{"formula": "Mn2FeIr2CoAl2", "sg": "P-4m2", "xc": "DFT-HSE06", "calculated E_gap [eV]": 0.00}
{"formula": "NiSi", "sg": "Pmmn", "expt.": "NiSi (Pnma): band gap 0 eV (a metal, no gap)", "xc": "PBEsol+SOC", "calculated E_gap [eV]": 0.00}